Crystal  Space group  Case  Functional  Result  measured
rubidium tetrachlorochromate(II) (Rb2CrCl4)  I4/mmm, no. 139  -  OFR2  density of states within about 0.2 eV of the Fermi level 0.128 states/eV per atom; spin polarisation near the Fermi level 100 %; largest spin moment on one atom 3.733 μB  ordered moment = 3.8 μB (K2NiF4 type, for Cr, 4.3 K, neutron scattering)
L12 trinickel aluminide  -  +2% uniaxial strain along [001]  optB86b-vdW  density of states within about 0.2 eV of the Fermi level 0.917 states/eV per atom; mean Fermi velocity 2.384 10⁵ m/s; spin polarisation near the Fermi level -40.20 %; largest spin moment on one atom 0.251 μB; energy relative to the unstrained cell 1.815 meV/atom; uniaxial stress, positive in tension 2.752 GPa  unstrained Ni3Al (cubic Cu3Au type (L1_2), Pm-3m): ordered moment = 0.075 μB (for Ni, magnetisation)
MoGeAs  P4/nmm  -  rSCAN  density of states within about 0.2 eV of the Fermi level 0.741 states/eV per atom  -
AlB2-type scandium diboride  -  +1.5% uniaxial strain along [0001]  DFT (LDA)  density of states within about 0.2 eV of the Fermi level 0.321 states/eV per atom; mean Fermi velocity 5.936 10⁵ m/s; energy relative to the unstrained cell 2.482 meV/atom; uniaxial stress, positive in tension 5.582 GPa  -